{"compound": "ordered Cd0.5Zn0.5S0.75Se0.25", "space_group": "#156", "method": "PBE", "remark": "doubtful", "static dielectric constant ε0": 10}
{"compound": "wurtzite lithium chloride", "system": "+1.6% [0001] uniaxial strain, lateral dimensions fixed", "method": "PBE", "static dielectric constant ε0": 5, "experiment": "unstrained LiCl (NaCl structure, Fm-3m): static permittivity = 11.89 (300 K)"}
{"compound": "zinc-blende boron phosphide", "method": "PBEsol", "static dielectric constant ε0": 9, "experiment": "static permittivity = 11 (zincblende, 300 K)"}
{"compound": "ordered Sc0.75In0.25N", "space_group": "#221", "system": "(001) plane strained biaxially by -0.8%", "method": "PBE", "remark": "doubtful", "static dielectric constant ε0": 69}
{"compound": "Al3As2P", "space_group": "#119", "method": "PBE", "static dielectric constant ε0": 11}
{"compound": "HfO2", "space_group": "P42/nmc", "method": "PBE", "static dielectric constant ε0": 124, "experiment": "HfO2 (phase not stated): static permittivity = 25 (gate dielectric)"}
{"compound": "KH", "space_group": "Fm-3m", "method": "PBE", "static dielectric constant ε0": 8}
{"compound": "Al6NP5", "space_group": "#157", "method": "PBEsol", "static dielectric constant ε0": 11}
{"compound": "ordered Hf0.5Zr0.5O2", "space_group": "#115", "method": "PBEsol", "remark": "doubtful: two programs disagree under PBEsol", "static dielectric constant ε0": 62, "experiment": "Hf0.5Zr0.5O2 (orthorhombic Pca2_1 (ferroelectric), Pca21): static permittivity = 32 (film, 10 nm, 300 K, capacitance-electric field measurement)"}
{"compound": "Mg2GeSiO6", "space_group": "R3", "method": "PBEsol", "static dielectric constant ε0": 10}
{"compound": "rock-salt calcium selenide", "space_group": "#225", "method": "r²SCAN+D3(BJ)-ATM", "static dielectric constant ε0": 11, "experiment": "static permittivity = 7.8"}
{"compound": "gamma-germanium(IV) nitride", "space_group": "#227", "method": "PBE", "static dielectric constant ε0": 16, "experiment": "Ge3N4 (phase not stated): static permittivity = 6.5 (film)"}
{"compound": "α-quartz silicon dioxide", "system": "(0001) plane strained biaxially by +2%", "method": "PBEsol+D3(BJ)-ATM", "static dielectric constant ε0": 5, "experiment": "unstrained SiO2 (α-quartz, P3121): static permittivity = 4.6 (single crystal)"}
{"compound": "O6SnSr2Ti", "space_group": "#225", "system": "cell parameters taken from Ba2TiSnO6", "method": "PBEsol", "static dielectric constant ε0": 98}
{"compound": "ordered Mg0.5Zn0.5O", "space_group": "#122", "method": "PBEsol", "static dielectric constant ε0": 7}
{"compound": "ordered Hf0.5Zr0.5S2", "space_group": "#164", "system": "(0001) plane strained biaxially by +1.5%", "method": "PBE+D3(BJ)", "static dielectric constant ε0": 34}
{"compound": "Na3ClI2", "space_group": "P-3m1", "method": "PBE", "static dielectric constant ε0": 8}
{"compound": "Mg5O6Zn", "space_group": "#157", "system": "at 20 GPa", "method": "PBEsol", "static dielectric constant ε0": 6}
{"compound": "tellurium dioxide", "space_group": "#96", "system": "(001) plane strained biaxially by +1.6%", "method": "PBE", "static dielectric constant ε0": 25, "experiment": "unstrained TeO2 (P41212): static permittivity = 23.44 (single crystal)"}
{"compound": "fluorite magnesium fluoride", "method": "r2SCAN", "static dielectric constant ε0": 9, "experiment": "MgF2 (P42/mnm): static permittivity = 5.1"}
{"compound": "zinc-blende beryllium sulphide", "system": "uniaxial [001] strain of -1%", "method": "PBE", "static dielectric constant ε0": 7}
{"compound": "GeSi2N4", "space_group": "Imma", "method": "PBEsol", "static dielectric constant ε0": 14}
{"compound": "C2SiTi", "space_group": "#156", "system": "(0001) plane strained biaxially by -0.75%", "method": "PBEsol", "remark": "doubtful", "static dielectric constant ε0": 23}
{"compound": "Be2C", "space_group": "Fm-3m", "method": "PBEsol", "static dielectric constant ε0": 14}